Calculated properties

Crystal	Space group	System	Theory	Remark	Volume per atom [Å³/atom]	experimental value
orthorhombic TiCoSi	Pnma, No. 62	-	PBEsol	-	12.6	-
tetragonal NbAs (niobium monoarsenide)	I41md, No. 109	uniaxial strain ∥ [110]: -2.25%	HSEsol	-	16.7	unstrained NbAs (I41md): volume = 17.39 Å³/atom (diffraction)
Cd3Hg2SSe4	R3m	-	Stillinger-Weber (force field)	-	27.3	-
tetragonal IrPtAg2Al4	P4mm, No. 99	uniaxial strain ∥ [100]: +3%	r2SCAN	-	15.2	-
C10H22Cl4Se2Sn	C2/c	-	r²SCAN+D3(BJ)	-	11.4	volume = 11.67 Å³/atom (120 K, diffraction)
orthorhombic ordered BaFe2P1.5Sb0.5	Amm2, No. 38	-	PBE	-	19.4	-
C54 TiGe2	Fddd	+1.5% uniaxial strain along [010]	r2SCAN	-	16.0	unstrained TiGe2 (Fddd): volume = 15.97 Å³/atom (diffraction)
YNi2	Fd-3m	-	HSE06	-	15.1	volume = 15.36 Å³/atom (diffraction)
rhombohedral Pb7Se5Te2	R3m, No. 160	-	PBEsol	-	38.4	-
trigonal LaIrSbO6	P-31c, No. 163	-	PBEsol	-	13.9	-
tetragonal NbSi5C6	P-4m2, No. 115	-	PET-MAD-S 1.6 (machine-learned potential)	-	11.0	-
Cu2ZnSnS4	I-4	-	BEEF-vdW	-	20.9	volume = 20.02 Å³/atom (293 K, diffraction)
trigonal TlCdSbBr6	P312, No. 149	-	r2SCAN	-	36.0	-
cubic VRhTe	F-43m, No. 216	-	SevenNet-l3i5 (machine-learned potential)	-	19.7	-
Be2SnPbPAs3	P1	-	r2SCAN	-	22.2	-
cubic Co6PtPd	Fm-3m, No. 225	-	PET-OMat-S (machine-learned potential)	-	12.2	-
hexagonal FeS (ferrous sulfide)	P-6m2, No. 187	-	r2SCAN	not the ground state; doubtful	15.2	FeS (P-62c): volume = 15.08 Å³/atom (294 K, diffraction)
cubic KVN2	Fd-3m, No. 227	-	r²SCAN+SOC	-	17.3	-
monoclinic LaCe2Sn3Bi6	C2/m, No. 12	uniaxial strain ∥ [010]: +2%	PBEsol	-	28.2	-
monoclinic Ba2C2Cl	C2/c, No. 15	-	PBEsol	-	25.5	-
hexagonal BaPtS3	P63/mmc, No. 194	-	PET-OMat-S (machine-learned potential)	-	24.5	-
RbKZnTe	F-43m	-	optB88-vdW	-	36.7	-
orthorhombic NdCN2F	Cmcm, No. 63	-	PBEsol	-	12.3	-
trigonal ordered Mg0.5Zn0.5S	P3m1, No. 156	-	PBEsol	-	20.9	-
orthorhombic Hf3PbO	Cmcm, No. 63	under biaxial strain of -2% in the (010) plane	PET-OMAD-S (machine-learned potential)	-	17.3	-
orthorhombic FeCo3Ag	Cmcm, No. 63	-	PBEsol	-	11.9	-
cubic Sr2FeWSe6	Fm-3m, No. 225	-	PBEsol	-	23.9	-
tetragonal Rb3NbO4	I-42m, No. 121	-	BEEF-vdW	-	25.6	-
tetragonal TiNiCo2	P4/mmm, No. 123	-	MACE-MPA-0 (machine-learned potential)	-	11.8	-
tetragonal Ta3Ni4	I4/mmm, No. 139	-	MACE-MPA-0 (machine-learned potential)	-	14.0	-
tetragonal Ti2TaMn3	P4/mmm, No. 123	-	MACE-MPA-0 (machine-learned potential)	-	13.6	-
tetragonal CoFeAl	I4mm, No. 107	-	PBEsol	-	11.4	-